DFT results

Task: estimate the DFT (PBEsol) result for Fe2RhCo [Cmmm] (+1% biaxial strain in the (100) plane).
Answer: magnetization M 2.1 μB/atom

Task: estimate the HSE06@PBE result for a two-dimensional crystal of Sn3Se5S (strained +3% along both in-plane axes) (remark: doubtful: the k-points may have missed a band edge, or a crossing of bands).
Answer: calculated minimum direct band gap 1.933 eV

Task: estimate the DFT (PBE) result for SnCuTi [P63mc].
Answer: formation energy per atom -0.2 eV atom⁻¹

Task: estimate the DFT (PBE) result for In3B4As3Sb4 [R3m].
Answer: electronic DOS in a window of about ±0.4 eV centered on the Fermi energy 0.163 states/eV per atom

Task: estimate the CHGNet 0.3.0 (machine-learned potential) result for Ti4CN3 [Cmmm] (biaxial ε∥ = -2%, (001) plane).
Answer: E_strained − E_unstrained 8.049 meV atom⁻¹ and average in-plane stress (σxx + σyy)/2 (tensile > 0) -6.840 GPa

Q: What does MACE-MPA-0 (machine-learned potential) give for Co3PtGe2Si2 [Amm2]?
A: The isotropic shear modulus μ (Hill approximation) is 51.60 GPa, the polycrystalline Young's modulus (Hill) is 139.1 GPa, the ν_VRH is 0.347, the vL (polycrystal) is 4.879 km s⁻¹, the polycrystalline shear wave velocity is 2.360 km s⁻¹ and the Debye temperature (elastic) is 337.2 K.

Q: What does PET-MAD-S 1.6 (machine-learned potential) give for Mg5HgS3Te3 [P3m1] (remark: without LO-TO splitting)?
A: The highest Γ-point phonon frequency is 378 cm^-1.

Task: estimate the PBE+D3(BJ) result for ordered GaSe0.5S0.5 [R3m].
Answer: harmonic mean of the directional hole effective masses 0.310 m_0

Q: What does DFT (PBE) give for CdZnSeS [Pmm2] (-2% biaxial strain in the (001) plane)?
A: The unit cell dimension a is 3.994 Å, the b is 4.041 Å, the c-axis length is 6.029 Å, the volumetric mass density is 4.929 g/cm^3, the ⟨dNN⟩ is 2.449 Å and the shortest Zn nearest-neighbour distance is 2.383 Å.

Q: What does GLLB-SC give for Hf2SnBaO6 [Pmm2] (biaxial ε∥ = -0.8%, (001) plane)?
A: The electron effective mass m* is 0.89 m_0.

Q: What does PET-MAD-S 1.6 (machine-learned potential) give for B2NP [P3m1]?
A: The softest optical mode frequency at q = 0 (negative if unstable) is 300.1 cm^-1.

Task: estimate the DFT (PBEsol) result for Mn5Si3 [P63/mcm] (biaxial ε∥ = -1.5%, (0001) plane).
Answer: strain component in the direction normal to (0001) 1.080 %

Task: estimate the DFT-LDA result for Zn2SnO3 [Cmc21].
Answer: calculated Eg 1.9 eV

Q: What does PET-OMat-S (machine-learned potential) give for ordered In0.75Ga0.25P0.25Sb0.5As0.25 [Pmm2] (remark: without LO-TO splitting)?
A: The highest Γ-point phonon frequency is 284 cm^-1.

Task: estimate the GFN1-xTB (tight binding) result for ordered Si0.3Ge0.7 [R3m].
Answer: compression modulus 73 GPa

Task: estimate the DFT (PBEsol) result for CoMnSb2As2 [Pm].
Answer: magnetization M 0.3 μB/atom

Q: What does DFT (PBEsol) give for CrTi6C4Al [P-6m2]?
A: The electronic DOS in a window of about ±0.4 eV centered on the Fermi energy is 0.455 states/eV per atom, the spin polarisation in the vicinity of the Fermi level is 4.77 % and the largest on-site spin moment is 2.530 μ_B.

Q: What does r2SCAN meta-GGA give for ordered Mg0.375Zn0.625S [Pm]?
A: The harmonic mean of the directional hole effective masses is 0.574 m_0.

Q: What does rSCAN give for cubic zirconium nitride?
A: The electronic DOS in a window of about ±0.2 eV centered on the Fermi energy is 0.330 states/eV per atom and the average Fermi velocity is 10.32 10⁵ m/s.

Q: What does WC give for ordered ZnS0.5Se0.25Te0.25 [P3m1] (ordered P3m1 structure with 10% unlike-atom pairs) (remark: doubtful: it includes the strain energy of another functional's geometry)?
A: The total energy minus that of the P3m1 configuration in which 20% of pairs are unlike is 0.168 meV atom⁻¹.

Task: estimate the SevenNet-l3i5 (machine-learned potential) result for NbCuO3 [R-3c] ([11-20] axis strained uniaxially by -1%).
Answer: E_strained − E_unstrained 0.463 meV atom⁻¹ and uniaxial normal stress (compression negative) -1.276 GPa

Task: estimate the DFT (PBE) result for AgPdAu2 [F-43m].
Answer: volume per atom 17 Å3/atom

Task: estimate the DFT (PBE) result for Pt2LaSi [R-3m] ([11-20] axis strained uniaxially by +2%).
Answer: electronic DOS in a window of about ±0.2 eV centered on the Fermi energy 0.450 states/eV per atom, average Fermi velocity 6.246 10⁵ m/s, E_strained − E_unstrained 3.116 meV atom⁻¹ and uniaxial normal stress (compression negative) 2.359 GPa

Task: estimate the PET-OMat-S (machine-learned potential) result for rutile (titanium dioxide) (biaxial ε∥ = +2.4%, (110) plane).
Answer: E_strained − E_unstrained 20.55 meV atom⁻¹ and average in-plane stress (σxx + σyy)/2 (tensile > 0) 12.13 GPa

Q: What does HSE06@PBE give for ordered Ge0.5Si0.5O2 [I41md] ([110] axis strained uniaxially by -0.5%)?
A: The calculated minimum direct band gap is 5.012 eV.

Task: estimate the DFT (PBEsol) result for Ca3Cu2FeO6 [P4/mmm] (+1.5% biaxial strain in the (001) plane, other dimensions held).
Answer: ⟨dNN⟩ 2.071 Å, shortest Cu nearest-neighbour distance 1.940 Å and first-shell Cu bond distance (max.) 1.940 Å

Q: What does DFT-LDA give for a sheet of AlNbAs2Br2 (-0.8% biaxial strain in its plane) (remark: doubtful)?
A: The electron affinity χ is 5.1 eV.

As measured, CaMgSi2O6 (C2/c) has a volume of 10.97 Å³/atom (diffraction).
Q: What does r2SCAN meta-GGA give for diopside (CaMgSi2O6) [C2/c]?
A: The volume per atom is 11 Å3/atom.

Q: What does DFT-LDA give for GaAgSSe [P-6m2] (remark: doubtful: it includes the strain energy of another functional's geometry)?
A: The formation energy per atom is -0.1 eV atom⁻¹.

Q: What does PW91 give for GeSn2 [P-3m1] (at a pressure of 4.5 GPa)?
A: The electronic DOS in a window of about ±0.2 eV centered on the Fermi energy is 0.073 states/eV per atom.

Task: estimate the r²SCAN+rVV10 result for ordered Sn2.5Ge0.5C2 [R3m].
Answer: electronic DOS in a window of about ±0.2 eV centered on the Fermi energy 0.190 states/eV per atom

Experimentally, unstrained ZrB2 (P6/mmm) has a volume of 10.18 Å³/atom (diffraction).
Q: What does PET-MAD-S 1.6 (machine-learned potential) give for AlB2-type zirconium diboride (biaxial ε∥ = -1.2%, (0001) plane)?
A: The volume per atom is 10 Å3/atom.